First-principles data

[r²SCAN] YScInN3 (No. 5), neutral Sc-on-Y antisite defect (site 2 of 2), 48 atoms per supercell: computed widest gap near the Fermi level = 1.899 eV, computed gap between filled and empty levels = 1.899 eV
[HSE06] Ga2SeS, free-standing 2D crystal: computed widest gap near the Fermi level = 2.911 eV, computed gap between filled and empty levels = 2.911 eV
[HSE06] cubic BAs (F-43m), Au substituting for B, 1 in 27 (remark: doubtful: the moment doesn't fit the electron count, so bands are partly filled on this k-mesh): computed widest gap near the Fermi level = 0.614 eV, computed gap between filled and empty levels = 0.000 eV, net spin moment of the cell = 0.750 μB, largest spin moment on one atom = 0.123 μB [measured: undoped BAs (cubic (zinc blende), F-43m): band gap = 1.82 eV (single crystal, 300 K, UV-visible absorption)]
[rev-vdW-DF2] WMoAs2Br2 (No. 156), neutral As vacancy defect (next to 3 W), 24 atoms per supercell (remark: doubtful: the moment doesn't fit the electron count, so bands are partly filled on this k-mesh): computed widest gap near the Fermi level = 0.217 eV, computed gap between filled and empty levels = 0.000 eV
[HSE06] Sc2V2O7 (No. 12), S substitutional on O (2-fold site), doped with 7.14% sulfur (remark: doubtful): computed widest gap near the Fermi level = 2.232 eV
[HSE06] CsBC2F8 (P21/m), Cl substituting for F (site 2 of 5), 1 in 16: computed widest gap near the Fermi level = 7.855 eV, computed gap between filled and empty levels = 7.855 eV
[HSE06] pyrite-type GeN2, O substitutional on Ge, site fraction 1/16: computed widest gap near the Fermi level = 2.238 eV, computed gap between filled and empty levels = 0.916 eV
[HSE06] alpha-copper indium diselenide: computed widest gap near the Fermi level = 0.865 eV, computed gap between filled and empty levels = 0.865 eV [measured: band gap = 1.0 eV]
[r²SCAN0] Sc2BiSbTe6 (P1), Y substituting for Sc (site 2 of 2), 1 in 6: computed widest gap near the Fermi level = 1.985 eV, computed gap between filled and empty levels = 1.985 eV
[HSE06] Sr2Bi2O5 (P21/c), Cd substituting for Bi, 1 in 8 (remark: doubtful: a missing or small moment may come from starting with too little spin, or none): computed widest gap near the Fermi level = 2.812 eV, computed gap between filled and empty levels = 0.000 eV
[r²SCAN+rVV10] Ga4P3As (No. 6), Al substitutional on Ga (site 1 of 4), site fraction 1/16: computed widest gap near the Fermi level = 0.738 eV, computed gap between filled and empty levels = 0.738 eV [measured: GaP0.75As0.25 (alloy, F-43m): band gap = 2.12 eV (300 K, indirect, single-crystal epitaxial film, optical measurement)]
[r²SCAN] Cu2CdSnSSe3 (No. 8): computed widest gap near the Fermi level = 0.446 eV, computed gap between filled and empty levels = 0.069 eV
[optB88-vdW] RbZn2BO3Cl2 (R32), Cd substituting for Zn, 25% Cd: computed widest gap near the Fermi level = 3.143 eV, computed gap between filled and empty levels = 3.143 eV [measured: undoped RbZn2BO3Cl2 (R32): optical gap = 6.26 eV (UV absorption)]
[HSE06] Pb4S3Se (No. 10): computed widest gap near the Fermi level = 0.733 eV, computed gap between filled and empty levels = 0.733 eV
[HSE06] Cd5Zn2Te7 (R3m): computed widest gap near the Fermi level = 1.552 eV, computed gap between filled and empty levels = 1.552 eV
[HSE06] SnGe2Te3 (Cm): computed widest gap near the Fermi level = 0.653 eV, computed gap between filled and empty levels = 0.653 eV